At the PBEsol+DMFT level, MgRuIrAl [F-43m, cubic] shows a largest persistent d-electron local moment in the paramagnet of 0.192 μB, a largest instantaneous d-shell magnetic moment of 1.390 μB and a m*/m_band of 1.169. According to DFT-r2SCAN, Ag2Au [I4/mmm, tetragonal] has a lowest Γ-point phonon frequency excluding acoustic modes (imaginary reported as negative) of 77.27 1/cm. At the DFT-r2SCAN level, Bi2O2Te [I4/mmm] (-0.8% biaxial strain in the (001) plane) shows a strain energy Es of 1.510 meV/atom and a mean biaxial stress (tension positive) of -1.489 GPa. At the DFT-PBEsol level, ZrSnO4 [Cmmm] shows a volume per atom of 12.5 Å^3/atom. At the OFR2 level, Se [P3121, trigonal] (remark: doubtful: it includes the strain energy of another functional's geometry) shows a total-energy difference E − E_C2/c of -82.70 meV/atom. At the DFT-r2SCAN level, Ca2Sb2O7 [C2/m, monoclinic] shows an effective mass of electrons of 0.49 m_0. At the DFT-PBEsol level, CdMg6S7 [R3m, rhombohedral] (remark: without LO-TO splitting) shows a highest phonon wavenumber at q = 0 (without LO–TO splitting) of 410 1/cm. In experiments on HgO (red, orthorhombic, Pnma), the density is 11.1 g/cm³ (298 K). According to DFT-r2SCAN, HgO [R3m, rhombohedral] has a ρ_calc of 10.37 g/cm³, an average distance from each atom to its closest neighbor of 2.221 angstrom, a lattice constant a of 3.792 angstrom and a mean bond length between the Hg site and its 4 nearest neighbours of 2.269 angstrom. According to MACE-MPA-0 (machine-learned potential), CeY3Ag2 [P4/mmm, tetragonal] has a volume per atom of 26.7 Å^3/atom. In experiments on unstrained MoS2 (P63/mmc), the highest zone-centre phonon is 470 cm⁻¹ (300 K, infrared reflectivity). According to PET-MAD-S 1.6+D3(BJ) (machine-learned potential), 3R-MoS2 [R3m] (-2% uniaxial strain along [1-100]) (remark: without LO-TO splitting) has a highest phonon wavenumber at q = 0 (without LO–TO splitting) of 443 1/cm. At the PET-OMat-S (machine-learned potential) level, Mo2Ru3Ni [P-6m2, hexagonal] shows a volume per atom of 14.0 Å^3/atom. According to DFT-r2SCAN, WRu3Si2 [P4/mmm, tetragonal] has a near-Fermi-level density of states (DOS, window half-width ≈ 0.4 eV) of 0.385 states/eV per atom. According to DFT-r2SCAN, Ca4H6BrCl [C2/m] (+1.5% biaxial strain in the (010) plane) has a maximum distance from Ca to its first-shell neighbors of 2.730 angstrom and an out-of-plane strain ε⊥ for the (010) orientation of -0.926 %. According to DFT-HSE06, TiNb4 [Fmmm, orthorhombic] has a volume per atom of 17.7 Å^3/atom. According to DFT-HSE06, Ti2Mo [I4/mmm] has a near-Fermi-level density of states (DOS, window half-width ≈ 0.2 eV) of 1.024 states/eV per atom and a Fermi-surface average of vF of 3.522 10⁵ m/s. According to vdW-DF, Mg2PH [R-3m, rhombohedral] has a lowest Γ-point phonon frequency excluding acoustic modes (imaginary reported as negative) of 226.8 1/cm. According to DFT-r2SCAN, Sn3Hg2PbS6 [P-31m, trigonal] has a ΔEf of -0.34 eV atom⁻¹. At the DFT-PBEsol level, thiogallate-type CdAl2Se4 (same cell size and shape as MgAl2Se4) shows a low-frequency dielectric constant of 9.3. According to DFT-r2SCAN, MgIn2Se4 [I-42m, tetragonal] has a ρ_calc of 4.711 g/cm³, an average distance from each atom to its closest neighbor of 2.589 angstrom, a lattice constant a of 5.816 angstrom, a lattice constant c of 11.88 angstrom and a mean bond length between the In site and its 4 nearest neighbours of 2.608 angstrom. According to DFT-r2SCAN, Co4ZrTaSi4 [Cmmm] (-0.8% biaxial strain in the (001) plane) (remark: without LO-TO splitting) has a highest phonon wavenumber at q = 0 (without LO–TO splitting) of 564 1/cm. According to DFT-r2SCAN, LiMgInO3 [Imm2, orthorhombic] has a lattice constant a of 3.097 angstrom, a lattice parameter b of 4.268 angstrom, a lattice constant c of 9.279 angstrom, a ρ_calc of 5.253 g/cm³ and an average distance from each atom to its closest neighbor of 2.128 angstrom. At the r²SCAN+rVV10 level, SrPd2Al3 [P6/mmm] shows a near-Fermi-level density of states (DOS, window half-width ≈ 0.2 eV) of 0.552 states/eV per atom. According to DFT-r2SCAN, BaMgN12 [F222, orthorhombic] has a frequency of the highest optical mode at Γ in the computed cell of 2171 1/cm. At the DFT-HSE06 level, KCdSbBrCl5 [P1] (remark: doubtful: it includes the strain energy of another functional's geometry) shows a mixing enthalpy with respect to P312 KCdSbCl6 and P312 KCdSbBr6 of 0.428 meV/atom.